Calculated properties

When Co2NiSi6 (space group P-3m1) (at 4 GPa) is calculated with optB88-vdW, the D(E) averaged from about 0.2 eV below to about 0.2 eV above EF is 0.226 states/eV per atom. We ran AM05 on cubic rhenium trioxide (at 15 GPa) (remark: doubtful) and found that its D(E) averaged from about 0.2 eV below to about 0.2 eV above EF is 0.203 states/eV per atom. We ran GGA-PBE on ZrNb2IrSi4 (space group #6) and found that its D(E) averaged from about 0.2 eV below to about 0.2 eV above EF is 0.561 states/eV per atom. In the lab, unstrained FeCl2 (rhombohedral, R-3m) shows an ordered moment of 4.5 μB (for Fe, neutron diffraction). When 1T-ferrous chloride (space group #164) (-3% biaxial strain in the (0001) plane) is calculated with r²SCAN, the D(E) averaged from about 0.2 eV below to about 0.2 eV above EF is 0.581 states/eV per atom, the average electron speed at the Fermi level is 1.902 10⁵ m/s, the degree of spin polarisation around EF is -100 % and the maximum local spin moment is 3.583 Bohr magnetons. When simple cubic antimony is calculated with revPBE (remark: doubtful), the D(E) averaged from about 0.2 eV below to about 0.2 eV above EF is 0.523 states/eV per atom. In the lab, unstrained TiAu (orthorhombic Pmma) shows an ordered moment of 0.15 μB (for Ti, neutron diffraction). We ran WC on TiAu (space group #221) (on the lattice of TiPt) and found that its D(E) averaged from about 0.2 eV below to about 0.2 eV above EF is 1.382 states/eV per atom, its average electron speed at the Fermi level is 2.941 10⁵ m/s, its degree of spin polarisation around EF is 21.72 % and its maximum local spin moment is 0.497 Bohr magnetons. We ran GGA-PBEsol on BaSrTa2O6 (space group #44) (on the lattice of BaSrRu2O6) and found that its D(E) averaged from about 0.2 eV below to about 0.2 eV above EF is 0.197 states/eV per atom. When Sn3SSe5 (space group P3m1) (on the lattice of Pt3SSe5) is calculated with optB88-vdW, the D(E) averaged from about 0.2 eV below to about 0.2 eV above EF is 0.178 states/eV per atom.